Simulation summary

Formula, Space group, Case, Functional, Mean atomic volume [Å^3/atom], measured
Al₂Ga₄AsSb₅, "C2, #5", "biaxial ε_∥ = +0.5%, (001) plane", DFT (r2SCAN), 28.1, -
C₇H₅Br₂NO₂, "P1̄, #2", +1.5% [001] uniaxial strain, r²SCAN+D3(BJ), 12.1, "unstrained C7H5Br2NO2 (P-1): volume = 12.35 Å³/atom (293 K, diffraction)"